First-principles data

Q: What does r2SCAN+rVV10 give for Tl2CdGeTe4 (I-42m)?
A: The calculated least direct gap is 0.55 eV.

Q: What does r²SCAN give for hexagonal Pd2Ge (P-62m)?
A: The mean ε2 of the transitions between bands from 800 to 2500 nm is 20.3, the mean absorption of a small sphere in water from 700 to 1350 nm is 5.9 μm² per μm³ and the mean absorption of a small sphere in water from 400 to 700 nm is 15.0 μm² per μm³.

Task: estimate the HSE result for LiGe2N3 (Cmc2_1).
Answer: calculated band gap 4.4 eV
In the lab, it shows a band gap of 3.9 eV (powder, diffuse reflectance).

Q: What does GGA-PBEsol give for ScRhPdPb (F-43m)?
A: The net moment is 0.0 μB/atom.

Q: What does HSE give for scheelite-type LiTbMo2O8 (I-4) (remark: 4f levels left out)?
A: The calculated band gap is 4.6 eV.

Task: estimate the GGA-PBEsol result for SrPd2Be2 (I4/mmm) (wavelength: 633, thickness: 10).
Answer: yellowness b* 16, chroma C* 16, share of sunlight that a flat surface absorbs 34 %, transmittance of daylight through a film 10 nm thick 37 %, width of the hyperbolic range of photon energy 0.33 eV and contrast of the reflectance between polarisations at 633 nm 7 points

Task: estimate the r2SCAN+rVV10 result for NaTaO3 (R3c).
Answer: mean electron mass 0.65 m_e

Q: What does r²SCAN give for LiMgNiSi (F-43m)?
A: The energy of formation is -0.3 eV/atom.